We ran optB88-vdW on MnZrO3 in R-3, no. 148 and found that its calculated lowest direct bandgap is 2.089 eV.

We ran r²SCAN50+SOC on rhombohedral LaAlO3 in R-3c, no. 167 (uniaxial strain ε = -1.2% along [1-100]) and found that its calculated lowest direct bandgap is 8.410 eV. As measured, unstrained LaAlO3 (R-3c) has a band gap of 5.6 eV (single crystal, optical measurement).

We ran LDA on MgBeSe2 in I-42d, no. 122 and found that its calculated lowest direct bandgap is 2.530 eV.

We ran MGGAC on ordered Mg0.5Zn0.5O in Pmmn, no. 59 ((100)-plane biaxial strain: +3%, cell clamped out of plane) and found that its calculated lowest direct bandgap is 3.389 eV. In experiments on Mg0.5Zn0.5O (alloy, P63mc), the band gap is 4.5 eV (film).

When delafossite AgAlO2 in R-3m, no. 166 (uniaxial strain ε = -0.75% along [1-100]) is calculated with PBEsol, the calculated lowest direct bandgap is 2.799 eV.

We ran HSE06 on AuGaSe2 in R-3m, no. 166 (in the unit cell of AuAlSe2) and found that its calculated lowest direct bandgap is 1.298 eV.

When fluorite-type SnO2 is calculated with PBEsol (remark: doubtful: the gap is so narrow that the bands may be crossed or inverted), the calculated lowest direct bandgap is 1.498 eV. In experiments on SnO2 (P42/mnm), the band gap is 3.5 eV (n-type electrode).

We ran DD-RSH-CAM on Sr3Ti2SnO9 in P-3m1 (-2.4% uniaxial strain along [11-20]) and found that its calculated lowest direct bandgap is 5.699 eV.

When ordered Sn0.5Si0.5O2 in P-421m, no. 113 is calculated with DD-PBE0, the calculated lowest direct bandgap is 4.967 eV.

We ran PBEsol on NaAl2S3I in Cm, no. 8 and found that its calculated lowest direct bandgap is 2.393 eV.

When NaAlSiO4 in I-4, no. 82 is calculated with RS-DDH, the calculated lowest direct bandgap is 9.014 eV.

When GaAlO3 in R3m (at 0.5 GPa) is calculated with rev-vdW-DF2, the calculated lowest direct bandgap is 1.972 eV. Experimentally, GaAlO3 (alloy, R-3c) has a band gap of 6.45 eV (film, XPS energy-loss onset).

We ran RS-DDH+SOC on Ag2BiGaS4 in I-4, no. 82 (in the unit cell of Ag2BiGaSe4) and found that its calculated lowest direct bandgap is 1.998 eV.

We ran HSE06 on Cs2Ga2BrCl5 in P1, no. 1 ((001) in-plane biaxial strain of +1%) and found that its calculated lowest direct bandgap is 4.779 eV.

When LaCuSnS3 in Ama2, no. 40 (in the unit cell of YCuSnS3) is calculated with r²SCANh+SOC (remark: doubtful: a control may not isolate what it is meant to, or may not be quite as described), the calculated lowest direct bandgap is 2.131 eV.

When Sr2As2O2Te3 in C2/m, no. 12 is calculated with HISS, the calculated lowest direct bandgap is 1.550 eV and the hole eff. mass (directional harmonic avg.) is 0.216 m_0.

We ran r2SCAN on Lu2C3N6 in C2/m and found that its calculated lowest direct bandgap is 3.049 eV.

When Ti3S5Se in P3m1, no. 156 is calculated with HISS, the calculated lowest direct bandgap is 1.785 eV.

We ran QSGW on Mg2GaBiO6 in R3, no. 146 and found that its calculated lowest direct bandgap is 4.000 eV.

When 15R-ZnS in R3m, no. 160 ((0001) in-plane biaxial strain of +1.6%) is calculated with r²SCANh, the calculated lowest direct bandgap is 3.314 eV. In the lab, unstrained ZnS (β, zincblende, F-43m) shows a band gap of 3.84 eV.

We ran HISS+SOC on K2Ca2SbBi in P4mm, no. 99 and found that its calculated lowest direct bandgap is 1.602 eV, its Voigt–Reuss–Hill shear modulus is 9.72 GPa, its Young's modulus (Voigt–Reuss–Hill average) is 24.84 GPa, its elastic stiffness constant C11 is 38.91 GPa, its elastic stiffness constant C12 is 2.93 GPa and its elastic stiffness constant C13 is 13.23 GPa.

When zinc-blende MgSe in F-43m is calculated with LDA, the calculated lowest direct bandgap is 2.543 eV. Experiment gives it a band gap of 4.05 eV (zinc blende, 300 K).

When Zn2GaPN4 in I-4 is calculated with r²SCAN+rVV10, the calculated lowest direct bandgap is 3.427 eV.

We ran HSE06 on Ca2Sn3O8 in C2/m, no. 12 (+2% [010] uniaxial strain, lateral dimensions fixed) and found that its calculated lowest direct bandgap is 4.408 eV.

When ZnH2CdO2Cl2 in P3m1, no. 156 is calculated with r2SCAN, the calculated lowest direct bandgap is 3.242 eV.

When BeCd4S2Se3 in R3m is calculated with HSE06, the calculated lowest direct bandgap is 1.682 eV.

We ran QSGW on LiN3 in R-3m, no. 166 and found that its calculated lowest direct bandgap is 8.367 eV.

We ran LDA on Sn3Ge3Se2Te4 in Cm, no. 8 (pressurized to 1.5 GPa) and found that its calculated lowest direct bandgap is 0.352 eV.

When Li2CaSnTe2Se2 in Fmm2 is calculated with HSE06, the calculated lowest direct bandgap is 1.653 eV.

When MgCd5S2Te4 in P3m1, no. 156 is calculated with B1WC, the calculated lowest direct bandgap is 1.056 eV.

We ran r²SCAN+D3(BJ)-ATM on Zn2PBr in I-42d, no. 122 and found that its calculated lowest direct bandgap is 2.401 eV.

We ran DD-r²SCANH on stannite Cu2CdSiTe4 in I-42m and found that its calculated lowest direct bandgap is 1.240 eV.